antiperovskite AlCFe₃ ([001] axis strained uniaxially by +0.75%) was studied in DFT-PBEsol, where its density equals 6.670 g/cm3, its mean nearest-neighbour (NN) spacing equals 2.011 Å, its minimum distance from C to its nearest neighbors equals 1.854 Å, its largest C–ligand distance in the first coordination shell equals 1.870 Å and its mean strain normal to the load axis equals -0.135 %. Within DFT-PBEsol, Heusler AlFe₂Mn (remark: not the ground state) is found to have a density of 7.320 g/cm3, a mean nearest-neighbour (NN) spacing of 2.425 Å, a cell length a of 5.601 Å and a mean distance between the iron site and the 8 closest atoms of 2.425 Å. When it is measured, a = 5.816 Å (experiment). Within DFT-PBEsol, rhombohedral Ru₃Sn₂ (R-3m) is found to have a density of 10.35 g/cm3, a mean nearest-neighbour (NN) spacing of 2.682 Å, a cell length a of 5.547 Å, a unit cell dimension c of 19.54 Å and a mean distance between the ruthenium site and the 11 closest atoms of 2.745 Å. Within DFT-PBEsol, rhombohedral BiCdPSn (R3m) is found to have a density of 6.379 g/cm3, a mean nearest-neighbour (NN) spacing of 2.615 Å, a cell length a of 4.407 Å, a unit cell dimension c of 21.88 Å and a mean distance between the bismuth site and the 4 closest atoms of 2.949 Å. trigonal Al₂O₆PbTi (P-3m1) was studied in PBE+D3(BJ), where its density equals 5.917 g/cm3, its mean nearest-neighbour (NN) spacing equals 1.921 Å, its cell length a equals 3.321 Å, its unit cell dimension c equals 11.90 Å and its mean distance between the titanium site and the 6 closest atoms equals 2.067 Å. trigonal Ga₂In₄P₃Sb₃ (P3m1) was studied in DFT-PBEsol, where its density equals 5.245 g/cm3, its mean nearest-neighbour (NN) spacing equals 2.560 Å, its cell length a equals 4.285 Å, its unit cell dimension c equals 21.05 Å and its mean distance between the gallium site and the 4 closest atoms equals 2.599 Å. cubic gold(I) bromide (AuBr) (Fm-3m) was studied in DFT-PBEsol, where its density equals 10.15 g/cm3, its mean nearest-neighbour (NN) spacing equals 2.829 Å, its cell length a equals 5.658 Å and its mean distance between the gold site and the 6 closest atoms equals 2.829 Å. In experiments on AuBr (phase not stated), the density is 7.9 g/cm³. K3Na3Li6As4 (Cm) was studied in DFT-PBEsol, where its density equals 2.118 g/cm3, its mean nearest-neighbour (NN) spacing equals 2.735 Å, its cell length a equals 14.79 Å, its lattice parameter b equals 5.584 Å, its unit cell dimension c equals 10.31 Å and its β (conventional cell) equals 103.7 degrees.